DFT results

With DSH, we obtain for NiAs-type MgO (space group P63/mmc) a calculated energy gap of 8.01 eV. Experimentally, MgO (Fm-3m) has a band gap of 7.8 eV.
With PBEsol, we obtain for ScCuSe2 (space group Pnma) (remark: doubtful) a mean electronic dielectric constant ε∞ of 12.35, an average κL at 300 K of 1.782 W m-1 K-1, a directionally averaged lattice thermal conductivity at 300 K without isotope scattering of 1.789 W m-1 K-1 and a long-wavelength refractive index n∞ averaged over polarisation directions of 3.514.
With LDA, we obtain for SrGe2BrCl5 (space group Cm) (remark: doubtful: it includes the strain energy of another functional's geometry) an E_mix (ref. SrGe2Br6 and SrGe2Cl6, both C2/m) of -17.76 meV/atom.
With PBEsol on HSE06 bands+SOC, we obtain for InAlN2 (space group Pmn21) (+1.6% uniaxial strain parallel to [010]) an electron mobility averaged over all directions at 300 K of 624.4 cm²/(V s), a μe along the stress axis at 300 K of 753.6 cm²/(V s), an average μe perpendicular to the stress direction at T = 300 K of 559.8 cm²/(V s), a directionally averaged hole mobility at 300 K of 38.06 cm²/(V s), a μp (∥ stress, 300 K) of 6.996 cm²/(V s) and an average μh normal to the stress axis at 300 K of 53.59 cm²/(V s).
With RPA@r²SCAN, we obtain for TiVN (space group P3m1) a formation energy per atom of -1.14 eV/atom.
With MACE-MPA-0 (machine-learned potential), we obtain for Pt4TiGa3Ge4 (space group P-43m) (remark: without LO-TO splitting) a top zone-centre optical mode of 215 cm^-1.
With HSE06+D3(BJ), we obtain for V8Te3Se (space group I4mm) a calculated energy gap of 0.00 eV.
Calculations on Mg2PbSiPAs3 (space group P1) with PET-OMAD-S (machine-learned potential) yield a compression modulus of 53 GPa.